{"formula": "TaK₃O₈", "sg": "I4̄2m, #121", "case": "+1.6% (001) biaxial strain", "xc": "PET-OMAD-S (machine-learned potential)", "volume [Å³ per atom]": 15}
{"formula": "In2SeS", "case": "sheet, -1% biaxial strain in its plane", "xc": "LAK", "remark": "doubtful", "electron affinity [eV]": 4.2}
{"formula": "VOCl", "case": "isolated sheet, in-plane ε_xx = ε_yy = +1%", "xc": "DFT (r2SCAN)", "electron affinity [eV]": 5.6}
{"formula": "cubic FeBiO₃", "observed": "FeBiO3 (R3c): volume = 12.47 Å³/atom (295 K, diffraction)", "xc": "PET-OMat-S (machine-learned potential)", "volume [Å³ per atom]": 12}
{"formula": "L11 CuNi", "xc": "DFT (PBEsol)", "lowest optical phonon at the zone centre (negative if imaginary) [cm⁻¹]": 138.1}
{"formula": "SnSe", "case": "sheet, +2% biaxial strain in its plane", "xc": "DFT (r2SCAN)", "remark": "doubtful: it relaxed to a cell whose proportions differ from the given one's by over 8%", "mean electron mass [electron masses]": 0.19}
{"formula": "SnTiSr₂O₆", "sg": "I4/m, #87", "xc": "DFT (PBEsol)", "remark": "without LO-TO splitting", "top optical phonon [cm⁻¹]": 784}
{"formula": "zinc-blende CdS", "sg": "F-43m", "observed": "CdS (P63mc): electron mass = 0.2 m_e (0 K)", "xc": "DFT (r2SCAN)", "mean electron mass [electron masses]": 0.15}